strontium metaniobate (SrNb2O6) in P4/mmm, +2.25% biaxial strain in the (001) plane / PET-OMat-S (machine-learned potential) / volume 14.8 Å³ per atom [observed: unstrained SrNb2O6 (P21/c): volume = 13.18 Å³/atom (diffraction)]